DFT results

K3Ag3As2 in R-3m, No. 166 / r2SCAN meta-GGA / atomic volume 28 Å^3/atom; vs observed: volume = 27.64 Å³/atom (diffraction)
HP3-SiS2 / r²SCAN+rVV10 / highest Γ-point phonon frequency without LO–TO splitting 550 cm⁻¹ / frequency of the most intense Raman mode in the 120–400 cm⁻¹ range 322 cm⁻¹ / dS/dΩ of the strongest Raman line within 120–400 cm⁻¹ 973.7 10⁻⁹ per cm and steradian / total Raman scattering efficiency in the 120–400 cm⁻¹ range (excluding LO modes) 1455.8 10⁻⁹ per cm and steradian / fraction of the full spectrum's integrated Raman intensity due to the strongest line from 120 to 400 cm⁻¹ 65 %; vs observed: SiS2 (bulk chain structure of edge-sharing tetrahedra, Ibam): highest zone-centre phonon = 630 cm⁻¹ (Raman)
MgCoGe in P4/nmm, No. 129 / r2SCAN meta-GGA (remark: the magnetic order is undecided) / maximum local magnetic moment 0.36 μB / magnetization 0.00 T / magnitude of the spin polarization at the Fermi level 0.0 % / ferromagnetic stabilization energy relative to the lowest competing magnetic order -0.6 meV per magnetic atom
LiGa2SbO6 in R3, No. 146 / PBE, averaged at 300 K / avg. m_h* 2.87 m_e
Rb2Po2O5 in P21/c, No. 14 / r2SCAN meta-GGA / E_f -1.3 eV per atom
Sb4Br3 in P-3, No. 147 / r²SCAN+D4 / CBM effective mass 0.54 m_e
ThScIn2Sn4 in P4/mmm, No. 123 / r²SCAN+rVV10 / E_f -0.4 eV per atom
CuSiAsS in Pca21 / r2SCAN meta-GGA / E_f -0.3 eV per atom
AgTi4S8 in P2/m, No. 10 / r²SCAN+rVV10 / atomic volume 19 Å^3/atom
Y2Ti3O9 in Cc, No. 9 / r2SCAN meta-GGA / net magnetic moment μ 0.0 μB per atom
KNbMoO6 in Cc, No. 9 / r2SCAN meta-GGA / electronic contribution to the dielectric constant 4.20 / wavenumber of the softest optical phonon 56 cm⁻¹ / maximum zone-center phonon frequency with LO-TO splitting 969 cm⁻¹ / refractive index for light polarised along the slowest principal axis 2.11 / largest principal component of the Born dynamical charge on niobium 10.66 e
ZrV2O6Br2 in P-3m1 / r2SCAN meta-GGA / E_f -2.5 eV per atom
AuI in P42/ncm, No. 138 / r²SCAN+rVV10 / highest hole effective mass in any crystal direction 3.21 m_e / energy separation between the highest and second-highest valence bands at the VBM k-point 0.00 eV / minimum energy separation to the next conduction band for states near the CBM 0.00 eV / minimum VB1–VB2 splitting over states near the VBM 0.00 eV / maximum electron or hole effective mass over all directions 3.21 m_e / greater of the density-of-states masses m_de and m_dh 1.31 m_e
NaInS2 in R-3m, temperature: 300, mass of: In, mass: 45.0 / Boltzmann equation in r²SCAN, with In's mass set to 45 / wave-like tunneling fraction of the lattice thermal conductivity at 300 K from the Boltzmann transport equation in r2SCAN with the mass of one element altered 6 % / four-phonon contribution to the total scattering rate of heat-carrying phonons at 300 K with one element's mass modified (BTE, r2SCAN) 12 % / Λ_50 at 300 K (phonon BTE, r2SCAN, mass of one element changed) 7.9 nm
Si2O3 in R-3c, No. 167 / HSE06 hybrid DFT / atomic volume 16 Å^3/atom
Ba2InSbSe5 in Cmc21, No. 36 / HSE06+D3 / E_f -1.4 eV per atom